Simulation summary

| crystal | space group | case | theory | remark | result | expt. |
|---|---|---|---|---|---|---|
| Hf2SnSiO8 | I-4m2 | - | DFT-r2SCAN | - | lattice parameter a 6.679 Å; lattice constant c 6.377 Å; mass density 7.376 g/cm³; average nearest-neighbour interatomic distance 1.834 Å; average bond length from Hf to its 4 closest atoms 2.111 Å | - |
| GaS | - | nanosheet | MS2 | - | valence band maximum below the vacuum level 6.5 eV | - |
| ScTaAlAs | Pm, #6 | - | DFT-PBE | - | volume per atom 18 Å³ per atom | - |
| Mg$_4$S$_2$SeTe | Pm, #6 | - | HSE06@PBE | - | computed energy gap 2.7 eV | - |
| Cd$_3$HgSeSTe$_2$ | P3m1, #156 | 2/2 SL | DFT-PBEsol | - | volume per atom 30 Å³ per atom | - |
| rutile SnO$_2$ | - | - | DFT-PBEsol | - | mass density 6.830 g/cm³; average nearest-neighbour interatomic distance 2.067 Å; lattice parameter a 4.773 Å; lattice constant c 3.216 Å; average bond length from Sn to its 6 closest atoms 2.071 Å | density = 6.95 g/cm³ (cassiterite, single crystal), a = 4.737, c = 3.186 Å (rutile, 298 K) |
| CdHg2STe2 | P3m1 | - | Stillinger-Weber (force field) | - | volume per atom 31 Å³ per atom | - |
| Ti2CoRuPt2Cu2 | Pmmm, No. 47 | SL with (m, n) = (1, 1) | DFT-PBE | - | highest spin moment of any atom 0.000 Bohr magnetons | - |
| Sb$_2$Se$_2$Te | - | nanosheet | DFT-r2SCAN | doubtful | conduction band minimum below the vacuum level 4.1 eV | - |
| MgZnCd$_2$Te$_4$ | Pmm2, #25 | 1/1 SL | DFT-PBEsol | - | volume per atom 32 Å³ per atom | - |
| TaNbAsP | Pmm2, #25 | 4/4 SL | RPBE | - | volume per atom 17 Å³ per atom | - |
| WSiC$_2$ | P6$_3$mc, #186 | - | PET-OMat-S (machine-learned potential) | - | C$_{44}$ 67.68 GPa | - |
| CsCl-type LiMg | - | - | vdW-DF | - | heat of formation -0.1 eV per atom | - |
| WSSe | - | nanosheet, bilayer, parallel stacking, S over W | DFT-HSE06 | doubtful | valence band maximum below the vacuum level 4.8 eV | - |
| SnS$_2$ | - | nanosheet, bilayer, 180° twist, S on top of S | DFT (LDA) | - | conduction band minimum below the vacuum level 5.7 eV | - |
| SnSTe | - | sheet, two layers, parallel, Te over S | r²SCAN+D3(BJ) | - | average DOS within approximately ±0.2 eV of the Fermi level 0.292 states/eV per atom; interlayer binding energy of the bilayer 0.193 J/m2 | - |
| LuTlPI | - | sheet, two layers, parallel, Tl over I | vdW-DF-cx | doubtful | valence band maximum below the vacuum level 5.3 eV | - |
| high cristobalite (SiO$_2$) | - | - | DFT-PBEsol | - | volume per atom 17 Å³ per atom | volume = 15.04 Å³/atom (diffraction) |
| MoTe$_2$ | - | nanosheet, untwisted bilayer, Te facing a hollow of the other layer | DFT (LDA) | - | computed minimum vertical band gap 1.047 eV | - |
| PbSnSSe | Pmm2, #25 | - | DFT-PBE | - | heat of formation -0.5 eV per atom | - |
| WMoSe2S2 | P3m1 | 2 + 2 superlattice | PBE+D3(BJ) | - | heat of formation -0.8 eV per atom | - |
| YAlN$_2$ | P3m1, #156 | - | PET-MAD-S 1.6 (machine-learned potential) | - | incompressibility 138 GPa | - |
| Sc$_4$AlGaN$_6$ | P4/mmm, #123 | 1/1 SL | PBE0 | - | computed energy gap 2.1 eV | - |
| VTeSe | - | nanosheet, 180°-twisted bilayer with Se in the hollow position | DFT-PBE | doubtful | average DOS within approximately ±0.2 eV of the Fermi level 0.367 states/eV per atom; spin polarisation in the vicinity of the Fermi level -27.78 % | - |
| PtTe | - | nanosheet, bilayer, parallel stacking, Te over Pt | DFT (LDA) | - | average DOS within approximately ±0.2 eV of the Fermi level 0.562 states/eV per atom; interlayer binding energy of the bilayer 0.527 J/m2 | - |
| PdNiTe2Se2 | P2/m | 1 + 1 superlattice | DFT (LDA) | doubtful: it includes the strain energy of another functional's geometry | heat of formation -0.3 eV per atom | - |
| CoPtNi | P3m1, #156 | - | DFT-r2SCAN | - | average DOS within approximately ±0.4 eV of the Fermi level 0.970 states/eV per atom; spin polarisation in the vicinity of the Fermi level -68.03 %; highest spin moment of any atom 2.067 Bohr magnetons | - |
| TaS$_2$ | - | nanosheet, 180°-twisted bilayer with S in the hollow position | PBE+D3(BJ) | - | lattice parameter a 3.305 Å; average nearest-neighbour interatomic distance 2.468 Å; vertical distance between the top and bottom atoms 9.024 Å; spacing d between monolayer centers in the bilayer 5.884 Å | - |
| CdMnO$_2$ | P3m1, #156 | - | MACE-MPA-0 (machine-learned potential) | not the ground state | incompressibility 88 GPa | - |
| Bi$_2$S$_3$ | - | nanosheet, bilayer, 180° twist, S on top of S | PBE+D3(BJ) | - | computed energy gap 1.0 eV | - |
| TaTiRu$_2$Rh$_2$Co$_2$ | Pmmm, #47 | 1/1 SL | DFT-PBEsol | - | volume per atom 13 Å³ per atom | - |
| ordered Ba$_{0.5}$Sr$_{0.5}$F$_2$ | P4/mmm, #123 | 1/1 SL | DFT-PBE | - | volume per atom 19 Å³ per atom | - |